CuAu-ordered InGaP2 [P-4m2], neutral P vacancy, 32-atom cell; GGA-PBE (remark: doubtful: the moment doesn't fit the electron count, so bands are partly filled on this k-mesh); calculated largest eigenvalue gap in the neighborhood of the Fermi level: 0.791 eV; calculated HOMO-LUMO gap: 0.000 eV [experimental value: undoped InGaP2 (phase not stated): band gap = 1.8 eV]
2H-WSe2 [P63/mmc], In substituting for W, 1 in 8; PBE+D3(BJ) (remark: doubtful: the moment doesn't fit the electron count, so bands are partly filled on this k-mesh); calculated largest eigenvalue gap in the neighborhood of the Fermi level: 0.344 eV; calculated HOMO-LUMO gap: 0.000 eV [experimental value: undoped WSe2 (P63/mmc): band gap = 1.2 eV (indirect)]
Ga4PAs3 [R3m], Sn at the Ga position (site 4 of 4), biaxially strained by -0.5% in the (0001) plane ({111} in cubic notation), substituted fraction 1/16; GGA-PBE; calculated largest eigenvalue gap in the neighborhood of the Fermi level: 0.295 eV; calculated HOMO-LUMO gap: 0.000 eV [experimental value: Ga4PAs3 (alloy, F-43m): band gap = 1.72 eV (film, photoluminescence)]
Cd6SSe5 [R3], Mg at the Cd position (site 3 of 4), 1 in every 12 substituted; PBE0@PBE; calculated largest eigenvalue gap in the neighborhood of the Fermi level: 2.340 eV; calculated HOMO-LUMO gap: 2.340 eV
Hf3ZrO8 [P1]; HSE; calculated largest eigenvalue gap in the neighborhood of the Fermi level: 5.725 eV; calculated HOMO-LUMO gap: 5.725 eV
GeCrTe3, Al substituting for Cr in a sheet, 16.7% Al; HSEsol; calculated largest eigenvalue gap in the neighborhood of the Fermi level: 1.132 eV; calculated HOMO-LUMO gap: 1.132 eV; net spin magnetization integrated over the cell: 15 μB; max. atomic spin moment ms: 3.364 μB
ZnMg3SiGeO8 [P3m1], neutral O monovacancy (site 3 of 4), 28-atom simulation cell; PBE0@PBE; calculated largest eigenvalue gap in the neighborhood of the Fermi level: 4.340 eV; calculated HOMO-LUMO gap: 4.340 eV
Sn2ZrS6 [P-3m1]; PBE0; calculated largest eigenvalue gap in the neighborhood of the Fermi level: 2.406 eV; calculated HOMO-LUMO gap: 2.406 eV